When Zr5Pb3 intermetallic (space group P6_3/mcm, No. 193) is calculated with HSE06, corrected for spin-orbit coupling, the formation enthalpy is -0.41 eV per atom. Experimentally, it has a formation enthalpy of -404 kJ/mol (give or take 0.032, by direct synthesis calorimetry).
When the uranium boride UB4 (space group P4/mbm, No. 127) is calculated with optB88-vdW, the unit-cell parameter a is 7.034 Å and the c lattice constant is 3.965 Å. Measurements on it find a = 7.08, c = 3.978 Å (ThB4 type, X-ray diffraction).
When the platinum selenide PtSe2 (space group P-3m1, No. 164) is calculated with revPBE (remark: it relaxed far from the starting structure), the unit-cell parameter a is 3.771 Å and the c lattice constant is 8.731 Å. Experimentally, PtSe2 (P-3m1) has a = 3.72, c = 5.06 Å (CdI2 type (C6)).
When antifluorite Li2Se is calculated with r²SCAN0, the volume is 17.7 Å³/atom. Experiment gives it a volume of 18.05 Å³/atom (diffraction).
When the samarium scandium oxide SmScO3 (space group Pnma, No. 62) (on the r2SCAN structure) is calculated with PBEsol-1/2 (remark: 4f levels left out), the calculated smallest valence-to-conduction band separation at the same k-point is 6.62 eV. Experiment gives SmScO3 (Pnma) an optical gap of 5.55 eV (from extrapolating the direct absorption edge, at an unstated temperature, by spectroscopic ellipsometry, on a film).
When AlNb2C MAX phase (space group P6_3/mmc, No. 194) is calculated with vdW-DF3-opt2, the unit-cell parameter a is 3.105 Å and the c lattice constant is 13.875 Å. As measured, it has a = 3.1, c = 13.8 Å (MAX phase).
We ran DFT-HSE06 on the rhenium carbide Re2C (space group P6_3/mmc, No. 194) and found that its elastic stiffness coefficient c33 is 1068 GPa, its elastic stiffness coefficient c44 is 291 GPa and its elastic stiffness coefficient c66 is 287 GPa.
We ran MS2 on MnP-type PdGe and found that its formation enthalpy is -0.51 eV per atom.